Calculated properties

Task: estimate the LDA result for hexagonal ZrN (zirconium nitride) in P63/mmc, No. 194 ((11-20) biaxial strain, ε = -0.5%).
Answer: atomic volume 11.6 Å³/atom
Experimentally, unstrained ZrN (Fm-3m) has a volume of 11.99 Å³/atom (diffraction).

Task: estimate the PBE result for monoclinic HfZrO4 (HZO) in Pc, No. 7 ((100) biaxial strain, ε = +0.5%).
Answer: atomic volume 11.5 Å³/atom

Task: estimate the PBE result for B2 WMo in Pm-3m.
Answer: atomic volume 15.9 Å³/atom

Q: What does PET-MAD-S 1.6 (machine-learned potential) give for LiCaTl2 in F-43m?
A: The atomic volume is 25.3 Å³/atom.

Task: estimate the PET-MAD-S 1.6 (machine-learned potential) result for TiSi2 in Fm-3m.
Answer: atomic volume 17.2 Å³/atom
As measured, TiSi2 (Fddd) has a volume of 14.14 Å³/atom (diffraction).

Q: What does PBEsol give for CsCl-type CuZr (under uniaxial strain of +0.8% in the [110] direction)?
A: The atomic volume is 16.7 Å³/atom.

Task: estimate the MACE-MPA-0 (machine-learned potential) result for orthorhombic Ge2ZrTiO6 in Pmm2, No. 25.
Answer: atomic volume 13.8 Å³/atom

Task: estimate the SevenNet-0+D3(BJ) (machine-learned potential) result for WSeS in P-6m2.
Answer: atomic volume 18.8 Å³/atom

Q: What does PBE+D3(BJ) give for orthorhombic Sb2Te3 (antimony telluride) in Pnma, No. 62?
A: The atomic volume is 31.6 Å³/atom.
As measured, Sb2Te3 (R-3m) has a volume of 31.24 Å³/atom (diffraction).

Q: What does PBE give for orthorhombic Ni2Cu9As3 in Amm2, No. 38?
A: The atomic volume is 12.7 Å³/atom.

Q: What does PBEsol give for Ba3ZrTi2O9 in P4mm (-1.2% biaxial strain in the (001) plane)?
A: The atomic volume is 13.3 Å³/atom.

Task: estimate the PBEsol result for orthorhombic HfTa3Si4 in Pmm2, No. 25.
Answer: atomic volume 16.0 Å³/atom

Q: What does PBEsol give for trigonal MgZn3O4 in P3m1, No. 156?
A: The atomic volume is 11.9 Å³/atom.

Task: estimate the SevenNet-l3i5 (machine-learned potential) result for rhombohedral BaNiSe2 in R-3m, No. 166 ((0001) biaxial strain, ε = +2%).
Answer: atomic volume 24.9 Å³/atom

Task: estimate the PET-OMAD-S (machine-learned potential) result for scheelite SrWO4 in I41/a (at 8 GPa).
Answer: atomic volume 13.1 Å³/atom

Task: estimate the PBEsol result for blue gold (AuIn2) ((001) biaxial strain, ε = +0.5%).
Answer: atomic volume 23.2 Å³/atom
In the lab, unstrained AuIn2 (Fm-3m) shows a volume of 22.91 Å³/atom (diffraction).